First-principles data

Task: estimate the HISS result for rubidium triiodide (RbI₃) [Pnma, no. 62].
Answer: calculated smallest direct gap 3.280 eV

Q: What does HSE06 give for the (010) surface of CuCd2GaS4 [Cm] (7.8 Å film)?
A: The calculated smallest direct gap is 2.107 eV.

Task: estimate the HSE06 result for the (1 0 1) facet of lithium chloride (LiCl) [P4₂/mnm, no. 136] (thickness t = 10.1 Å).
Answer: calculated smallest direct gap 6.954 eV
As measured, bulk LiCl (Fm-3m) has a band gap of 9.4 eV.

Task: estimate the LDA result for the (11-20) surface of HgBiAs [P3m1] (4.1 Å film).
Answer: calculated smallest direct gap 0.333 eV

Q: What does HISS give for the (010) surface of GaAlS3 [Pnma] (3.6 Å film)?
A: The calculated smallest direct gap is 4.278 eV.

Q: What does HSE06 give for lithium indium selenide (LiInSe₂) [R-3m, no. 166]?
A: The calculated smallest direct gap is 1.873 eV.
As measured, LiInSe2 (Pna21) has a band gap of 2.85 eV.

Q: What does HSE06 give for the (0 0 1) facet of thallium(I) triiodide (TlI₃) [Pnma, no. 62] (thickness t = 14.4 Å)?
A: The calculated smallest direct gap is 2.742 eV.

Q: What does HSE06 give for CaInClBr₂ [Cmcm, no. 63]?
A: The calculated smallest direct gap is 4.352 eV.